DFT results

Compound	Space group	Case	Theory	Remark	Result	measured
PbBi2S4	R-3m	-	GW (G0W0 from r2SCAN)	-	computed smallest direct gap 1.212 eV	-
stibnite diantimony trisulfide	Pnma, orthorhombic	[001] axis strained uniaxially by +1.5%	r2SCAN+D3(BJ)	-	average electron effective mass 0.43 m₀	-
YCdAl₄	F-43m, cubic	-	DFT-r2SCAN	-	D(E) averaged from about 0.2 eV below to about 0.2 eV above EF 0.652 states/eV per atom	-
Mg₃BN₃ (magnesium boronitride)	P4/mmm, tetragonal	-	DFT-r2SCAN	-	computed band-gap energy 0.6 eV	-
BeTl₂TiTe₄	Fmm2, orthorhombic	-	DFT-HSE06	-	computed band-gap energy 0.6 eV	-
CaBePH	P3m1, trigonal	-	SevenNet-0 (machine-learned potential)	-	elastic tensor component C44 40.98 GPa; isotropic Poisson ratio (VRH) 0.253; polycrystalline longitudinal sound velocity 7.159 km s⁻¹; polycrystalline shear wave velocity 4.118 km s⁻¹; elastic Debye temperature θD 568.0 K	-
Co₂PtNi	Pmmm, orthorhombic	-	DFT-HSE06	-	computed band-gap energy 0.0 eV	-
Li2NbVTe4	P-6m2	-	DFT-r2SCAN	doubtful: the gap is so narrow that the bands may be inverted	average electron effective mass 0.91 m₀	-
CdSnCl₆	R-3, rhombohedral	-	PET-OMat-S (machine-learned potential)	-	elastic tensor component C44 14.15 GPa; isotropic Poisson ratio (VRH) 0.249; polycrystalline longitudinal sound velocity 3.132 km s⁻¹; polycrystalline shear wave velocity 1.810 km s⁻¹; elastic Debye temperature θD 200.7 K	-
Ni₂PdIn₂	P3m1, trigonal	-	PBEsol+DMFT	-	long-time d-shell moment in the paramagnet (maximum over sites) 0.094 μB; largest instantaneous d-electron local moment 0.988 μB; quasiparticle mass enhancement factor m*/mb 1.343	-
Sc₂Ir	I4/mcm, tetragonal	-	PET-OMAD-S (machine-learned potential)	without LO-TO splitting	highest-frequency Γ mode without LO–TO splitting 237 cm^-1	-
Al₆P₂AsSb₃	P3m1, trigonal	-	DFT-PBEsol	-	elastic Debye temperature θD 339.9 K	-
Y₄SeO₂	R-3m, rhombohedral	+1% (11-20) biaxial strain, out-of-plane dimension fixed	DFT-r2SCAN	-	D(E) averaged from about 0.2 eV below to about 0.2 eV above EF 0.432 states/eV per atom; E_strained − E_unstrained 2.623 meV per atom; average in-plane normal stress (+ tensile, − compressive) 2.086 GPa	-
Cs5AuO2Se	P4/mmm	-	DFT-PBEsol	-	computed band-gap energy 1.3 eV	-
Cu₄Co₈Sn₃Si	R-3m, rhombohedral	-	DFT-PBEsol	-	lattice parameter a 4.075 Å; unit-cell edge length c 40.10 Å; density ρ 9.585 g/cc; avg. NN distance rNN 2.423 Å; shortest center-to-vertex distance in the Sn coordination polyhedron 2.508 Å; maximum distance from Sn to its first-shell neighbors 2.896 Å	-
Nb₄GaC₂P	P-6m2, hexagonal	at a pressure of 3 GPa	LAK	-	computed band-gap energy 0.0 eV	-
AgCuFe₂O₄	P-6m2, hexagonal	-	DFT-PBEsol	doubtful: it relaxed to a cell whose proportions differ from the given one's by over 8%	volume per atom 10 A^3/atom	-
MnCo₂Pt₄Ni	P2/m, monoclinic	-	DFT-PBEsol	-	net magnetic moment μ 1.1 μ_B/atom	-
Ba₄CuAuBi₂	P4/mmm, tetragonal	-	DFT-PBEsol	-	elastic tensor component C44 13.89 GPa; isotropic Poisson ratio (VRH) 0.290; polycrystalline longitudinal sound velocity 2.717 km s⁻¹; polycrystalline shear wave velocity 1.477 km s⁻¹; elastic Debye temperature θD 150.4 K	-
Mg₃Hg₂Se₅	I-4m2, tetragonal	+1.5% biaxial strain parallel to (001)	DFT-r2SCAN	-	average electron effective mass 0.14 m₀	-
post-aragonite calcium carbonate	-	-	DFT-PBEsol	-	volume per atom 10 A^3/atom	CaCO3 (R-3c): volume 12.14 Å³/atom (diffraction)
Pb₂ZnSnTe₄	P4/mmm, tetragonal	-	DFT-HSE06	doubtful: it includes the strain energy of another functional's geometry	formation enthalpy -0.3 eV per atom	-
Au₈In₂Sb	C2/m, monoclinic	-	DFT-PBEsol	-	formation enthalpy -0.1 eV per atom	-
Cs2NaMnH6	P-3m1	-3% biaxial strain in the (0001) plane	AM05	-	largest single-site spin moment (m_max) 1.577 μB; E_strained − E_unstrained 3.691 meV per atom; average in-plane normal stress (+ tensile, − compressive) -1.038 GPa	-
In₂Al₂PAs₃	Cmmm, orthorhombic	at a pressure of 4 GPa	DFT-r2SCAN	-	lattice parameter a 7.656 Å; b 10.70 Å; unit-cell edge length c 3.792 Å; density ρ 5.767 g/cc; avg. NN distance rNN 2.659 Å; shortest center-to-vertex distance in the In coordination polyhedron 2.638 Å	-
Pt₂PdSe₆	P-31c, trigonal	-	DFT (LDA)	doubtful: it includes the strain energy of another functional's geometry	formation enthalpy -0.4 eV per atom	-
CdS	R-3m	-	HSE06+D3	-	bulk modulus B0 30 GPa	CdS (wurtzite, P63mc): bulk modulus 62.7 GPa
MgCd₃Zn₂S₆	P3m1, trigonal	in the unit cell of MgCd₃Zn₂Se₆	PET-OMAD-S+D3(BJ) (machine-learned potential)	-	bulk modulus B0 36 GPa	-
SiGeO4	I-4	+5.4% shear strain between [100] and [001]	DFT-HSE06	-	average electron effective mass 0.53 m₀	-
Zr₃Se₅Te	R3, rhombohedral	-4.5% (0001) biaxial strain, out-of-plane dimension fixed	DFT-PBEsol	-	D(E) averaged from about 0.2 eV below to about 0.2 eV above EF 0.215 states/eV per atom	-
AlB2-type zirconium boride	-	-	SOGGA	-	D(E) averaged from about 0.2 eV below to about 0.2 eV above EF 0.108 states/eV per atom	-
Ni2BiSbO8	Imm2	-	mBEEF	-	D(E) averaged from about 0.4 eV below to about 0.4 eV above EF 0.107 states/eV per atom; spin polarisation near the Fermi level 96.12 %; largest single-site spin moment (m_max) 1.059 μB	-